Calculated properties

1. tetragonal ordered Cd₀.₂Zn₀.₈Se in I-4m2, tetragonal, at the lattice parameters of PbZn₄Se₅: DFT (r2SCAN) calculated Eg (direct) 1.278 eV; vs measured: Cd0.2Zn0.8Se (alloy, zincblende, F-43m): band gap = 2.37 eV (film, 300 K, spectroscopic ellipsometry)
2. orthorhombic ordered Cd₀.₂₅Hg₀.₇₅Te in Pmn2₁, orthorhombic, biaxially strained by -1.5% in the (001) plane: GAM mean atomic volume 38.5 Å3/atom
3. Sn3Pb5O8 in Cm: DFT-PBEsol hole eff. mass (directional harmonic avg.) 1.809 m0
4. LaLuO3 in Pnma, -3.6% biaxial strain in the (100) plane: SevenNet-0 (machine-learned potential) mean atomic volume 14.1 Å3/atom
5. trigonal ordered Hg₀.₂₅Zn₀.₇₅Se₀.₇₅Te₀.₂₅ in P3m1, trigonal: Stillinger-Weber (force field) G_Hill 24.63 GPa, Young's modulus (Voigt–Reuss–Hill average) 65.78 GPa, second-order elastic constant C11 109.9 GPa, second-order elastic constant C12 54.32 GPa, second-order elastic constant C13 45.79 GPa, second-order elastic constant C33 92.77 GPa
6. B1 NY: MACE-MPA-0 (machine-learned potential) mean atomic volume 14.8 Å3/atom; vs measured: volume = 14.50 Å³/atom (diffraction)
7. tetragonal FeHfNi₆ in P4/mmm, tetragonal, +1% axial strain in the [001] direction: DFT-PBEsol mean atomic volume 11.6 Å3/atom
8. monoclinic Cu₂LuTe₄Y in P2/m, monoclinic: DFT-PBEsol E_form -0.85 eV atom⁻¹
9. rhombohedral GaPSi in R3m, rhombohedral: HSEsol conduction-band effective mass 0.32 m0
10. cubic O₃PbV in Pm-3m, cubic, at the lattice parameters of BaVO₃: LDA+U net magnetic moment μ 0.20 μ_B/atom
11. BeCd4S5 in I-4, +0.75% biaxial strain in the (001) plane: hybrid DFT (HSE06) conduction-band effective mass 0.20 m0
12. rhombohedral ordered Mg₀.₅Hg₀.₅SnO₃ in R3, rhombohedral: hybrid DFT (HSE06) E_form -1.62 eV atom⁻¹